vdW-DF3-opt2 run on KHgCl3 [Pm-3m] finished: volume per atom = 29.1 Å³/atom
DFT-PBEsol run on Bi3SbV4O16 [P2], (100) plane strained biaxially by +0.8% finished: volume per atom = 13.2 Å³/atom
DFT (LDA) run on ZnGaSc2 [Fm-3m] finished: volume per atom = 17.2 Å³/atom
DFT (r2SCAN) run on MoSr3O6 [C2/m] finished: volume per atom = 14.9 Å³/atom
SevenNet-0 (machine-learned potential) run on Sr2FeNbO6 [C2/m], +2.4% uniaxial strain along [010] (remark: not the ground state) finished: volume per atom = 13.1 Å³/atom
DFT-PBEsol run on Co5Mn4 [I4/mmm] finished: volume per atom = 10.9 Å³/atom
r2SCAN+D3(BJ) run on ordered Ga0.875Al0.125Se0.625S0.375 [P3m1] finished: volume per atom = 23.4 Å³/atom
DFT (r2SCAN) run on Zn6Co3Ta2Hf [Cmm2] finished: volume per atom = 14.0 Å³/atom
PBEsol+SOC run on LuB12 [Fm-3m] finished: volume per atom = 7.8 Å³/atom
GFN1-xTB (tight binding) run on Sn4SiCGe4 [P1] finished: volume per atom = 23.2 Å³/atom
DFT-PBEsol run on SrO2 [Pnma], (001) plane strained biaxially by +0.8% finished: volume per atom = 17.2 Å³/atom [expt.: unstrained SrO2 (I4/mmm): volume 13.76 Å³/atom (diffraction)]
DFT-PBEsol run on CuHfF6 [R-3] finished: volume per atom = 15.3 Å³/atom
HSE06+D3 run on C4Br4S3 [P-1], at 2 GPa finished: volume per atom = 21.0 Å³/atom
DFT (r2SCAN) run on In5B2P5As2 [Imm2] finished: volume per atom = 21.9 Å³/atom
DFT (r2SCAN) run on Sc4SiSe2S [Fmmm] finished: volume per atom = 19.8 Å³/atom
DFT-PBEsol run on Bi2In3Au9Sb [R3], at a pressure of 8 GPa finished: volume per atom = 20.6 Å³/atom
HSEsol run on In3Ag8Sb [R3m] finished: volume per atom = 19.6 Å³/atom
r2SCAN+D3(BJ) run on WTaS2Se2 [R3m] finished: volume per atom = 19.8 Å³/atom
MACE-MPA-0 (machine-learned potential) run on Pt5NiZn4 [P4/mmm] finished: volume per atom = 14.3 Å³/atom
MACE-MPA-0 (machine-learned potential) run on ZnPdLa2P2O2 [P-4m2] finished: volume per atom = 17.5 Å³/atom
rVV10 run on hexagonal W2N3, at a pressure of 3 GPa finished: volume per atom = 11.2 Å³/atom
DFT-PBEsol run on Rb2AgAuH6 [I4/mmm] finished: volume per atom = 15.1 Å³/atom
DFT-PBEsol run on AlGaMgSe2TeS [P1] finished: volume per atom = 25.8 Å³/atom
vdW-DF2 run on IrLi2AgH6 [P-3m1], (0001) plane strained biaxially by -0.5% finished: volume per atom = 11.6 Å³/atom